Computed values

tetragonal MgAl₂Se₄ (magnesium aluminum selenide) (No. 111)
functional: rev-vdW-DF2
isotropic shear modulus μ (Hill approximation): 20.39 GPa
E_VRH: 52.61 GPa
C11: 62.18 GPa
C12: 45.20 GPa
C13: 28.20 GPa

rhombohedral GeP (No. 160)
functional: optB88-vdW
remark: without LO-TO splitting
highest Γ-point phonon frequency: 361 cm^-1
measured: GeP (C2/m): highest zone-centre phonon = 375 cm⁻¹ (single crystal, polarised Raman)

SiGe4 (R3m)
functional: GFN1-xTB (tight binding)
volume: 23.8 Å^3/atom

RbPN2 (Fd-3m)
functional: HSE06
volume: 13.0 Å^3/atom